First-principles data

crystal, symmetry, measured, functional, volume [Å³/atom]
paraelectric hexagonal YMnO3, P63/mmc, "YMnO3 (P63cm): volume = 12.52 Å³/atom (200 K, diffraction)", GGA-PBE, 13
Bi2Na, "Fd-3m, no. 227", -, GGA-PBEsol, 33